crystal	symmetry	case	method	remark	result	expt.
ZnAu₃	Pm3̄m	-	DFT (PBEsol)	-	volume 16 Å³ per atom	ZnAu3 (Cmce): volume = 16.26 Å³/atom (diffraction)
CrNb₄N₅	C2/m	-	DFT (PBE)	-	volume 10 Å³ per atom	-
Fe₂RuBiO₆	R3	under 5 GPa pressure	DFT (PBEsol)	not the ground state	density of states within about 0.2 eV of the Fermi level 0.618 states/eV per atom; spin polarisation near the Fermi level -68.20 %; largest spin moment on one atom 3.471 μB	-
GaAuH2O4	Pm	-	DFT (PBE)	-	volume 9 Å³ per atom	-
hexagonal-diamond Ge	-	+1% strain along the [112̄0] axis, no transverse cell relaxation	revPBE	-	lowest optical phonon at the zone centre (negative if imaginary) 53.06 cm⁻¹	-
ZnPbTe₂	I4/mcm	-	DFT (PBE)	-	energy of formation 0.1 eV per atom	-
ordered EuS₀.₅Te₀.₅	P4/mmm	-	TPSS	-	net moment 3.5 μB per atom	-
Al₈Cu₃Pt	C222	-0.75% (001) biaxial strain	EAM (force field)	-	energy relative to the unstrained cell 0.347 meV/atom; mean in-plane stress, positive in tension -0.487 GPa	-
Mn₂HgO₄	C2/c	-	WC	-	net moment 0.0 μB per atom	-
tetragonal WO₃	P4/nmm	+1.6% (001) biaxial strain	DFT-LDA	-	lattice constant a 5.390 Å; lattice constant c 3.834 Å; density 6.912 g/cm³; mean distance to the nearest neighbour 1.849 Å; shortest distance from W to its first shell of neighbours 1.786 Å; longest distance from W to its first shell of neighbours 2.048 Å	unstrained WO3 (P21/c): density = 7.16 g/cm³; unstrained WO3 (α (tetragonal), P4/nmm): a = 5.25, c = 3.915 Å (phase stable 720 to 900 C)
Al₂Ba	Fd3̄m	same cell size and shape as CaAl₂	DFT (PBEsol)	-	bulk modulus 87 GPa	-
ordered In₀.₈Al₀.₂P₀.₄Sb₀.₆	R3m	+1.5% (0001) biaxial strain	DFT (PBEsol)	-	strain normal to the (0001) plane -0.896 %	-